Q: What does PBEsol give for Mo2AsP in Pmm2, orthorhombic?
A: The E_form is -0.5 eV per atom.

Task: estimate the PBEsol+DMFT result for CuAlF6 in P-3, trigonal.
Answer: maximum dynamically screened moment of a d shell in the paramagnetic state 1.805 μ_B and max. instantaneous d moment 1.851 μ_B

Q: What does rVV10 give for C4H4N8O2 in P21/c (at 4.5 GPa)?
A: The volume is 9 Å3/atom.
Measurements on C4H4N8O2 (P21/c) at ambient pressure find a volume of 10.03 Å³/atom (153 K, diffraction).

Q: What does PET-OMAD-S (machine-learned potential) give for CuTa2Sb3 in P-4m2, tetragonal?
A: The single-crystal elastic constant C44 is 84.63 GPa, the Poisson's ratio (Voigt–Reuss–Hill average) is 0.268, the polycrystalline longitudinal sound velocity is 4.551 km s⁻¹, the transverse sound velocity v_t of the polycrystalline aggregate is 2.561 km s⁻¹ and the Debye temperature from elastic constants is 316.6 K.

Task: estimate the rev-vdW-DF2 result for SnI2O3S2 in P3121.
Answer: E_form -0.7 eV per atom

Q: What does r2SCAN give for Nb2MoO8 in Cmm2 (+2% biaxial strain in the (001) plane)?
A: The volume is 14 Å3/atom.

Q: What does rMS-RPBEl give for Cs2PbCrCl6 in Fm-3m, cubic (in the ferromagnetic phase)?
A: The calculated band-gap energy is 0.0 eV.

Q: What does PBEsol+D3(BJ) give for ZnHgSb in P63mc (remark: doubtful)?
A: The D(E) averaged from about 0.2 eV below to about 0.2 eV above E_F is 0.452 states/eV per atom.

Q: What does PET-OMat-S (machine-learned potential) give for MnAg3 in P4/mmm, tetragonal?
A: The G_Hill is 28.04 GPa, the VRH Young's modulus is 75.95 GPa, the Poisson's ratio (Voigt–Reuss–Hill average) is 0.354, the polycrystalline longitudinal sound velocity is 3.706 km s⁻¹, the transverse sound velocity v_t of the polycrystalline aggregate is 1.760 km s⁻¹ and the Debye temperature from elastic constants is 227.7 K.

Task: estimate the r2SCAN result for Zr2Ag2Ga3Sn in Fmmm.
Answer: crystallographic density D_x 8.175 g/cc, average nearest-neighbour interatomic distance 2.927 angstrom, lattice parameter a 8.073 angstrom, unit cell dimension b 8.479 angstrom, unit-cell parameter c 8.617 angstrom and Ga-site bond length averaged over the 12 nearest neighbours 2.967 angstrom

Task: estimate the PBEsol+SOC result for Co5Fe3 in Cmmm, orthorhombic.
Answer: D(E) averaged from about 0.2 eV below to about 0.2 eV above E_F 1.018 states/eV per atom, max. atomic spin moment m_s 2.650 μ_B and highest atom-resolved orbital moment m_L in absolute value 0.085 μ_B

Q: What does HSE06 give for CaPbMo2O8 in I-4 (remark: doubtful: it includes the strain energy of another functional's geometry)?
A: The E_form is -2.2 eV per atom.

Q: What does r2SCAN give for Hf2Co2SiGe3 in Amm2, orthorhombic?
A: The E_form is -0.3 eV per atom.

Q: What does GAM give for Ga2SbP in Pmc21, orthorhombic (at the lattice parameters of Ga2AsP)?
A: The Debye temperature from elastic constants is 325.8 K.

Task: estimate the HSE06 result for Ba2SrIn3Sn3H3 in R3.
Answer: volume 26 Å3/atom

Task: estimate the r2SCAN result for tin monosulfide in P21/m, monoclinic (-1.5% equibiaxial strain in (010)).
Answer: calculated lowest direct band-gap energy E_dir 1.021 eV
When unstrained SnS (Pnma) is measured, the smallest direct gap is 1.23 eV (20 K, photoreflectance).

Q: What does HSE06+D3 give for carbon dioxide in Pbcn, orthorhombic (at 1 GPa)?
A: The calculated lowest direct band-gap energy E_dir is 8.409 eV.

Task: estimate the r2SCAN result for Ba3Au4In2 in C2/m (-0.8% uniaxial strain along [010]).
Answer: lattice parameter a 12.58 angstrom, unit cell dimension b 4.774 angstrom, unit-cell parameter c 9.684 angstrom, crystallographic density D_x 8.936 g/cc, average nearest-neighbour interatomic distance 3.003 angstrom and d_min(Ba–first shell) 3.314 angstrom

Task: estimate the r2SCAN result for Pd3PtNi6 in Cm (Cm order with 36% unlike pairs).
Answer: volume 13 Å3/atom

Task: estimate the r2SCAN result for RhBiTe in P213, cubic (at 3 GPa).
Answer: lattice parameter a 6.510 angstrom, crystallographic density D_x 10.58 g/cc, average nearest-neighbour interatomic distance 2.680 angstrom and Te-site bond length averaged over the 4 nearest neighbours 2.720 angstrom
Measurements on RhBiTe (pyrite type) at ambient pressure find a density of 10.61 g/cm³ (298 K, X-ray density).

Q: What does BEEF-vdW give for HfTaAl in P63/mmc, hexagonal?
A: The single-crystal elastic constant C33 is 330.7 GPa, the single-crystal elastic constant C44 is 61.82 GPa, the Poisson's ratio (Voigt–Reuss–Hill average) is 0.279, the polycrystalline longitudinal sound velocity is 4.617 km s⁻¹, the transverse sound velocity v_t of the polycrystalline aggregate is 2.556 km s⁻¹ and the Debye temperature from elastic constants is 320.9 K.

Q: What does r2SCAN give for Ta5Fe in Cmmm, orthorhombic (in the ferromagnetic phase)?
A: The calculated band-gap energy is 0.0 eV.

Q: What does OFR2 give for BaCoZnAl in R3m, rhombohedral (+3% equibiaxial strain in (11-20))?
A: The D(E) averaged from about 0.2 eV below to about 0.2 eV above E_F is 0.814 states/eV per atom and the average band velocity magnitude at E_F is 3.088 10⁵ m/s.

Task: estimate the r2SCAN result for YAl2CNO in R-3m.
Answer: E_form -1.8 eV per atom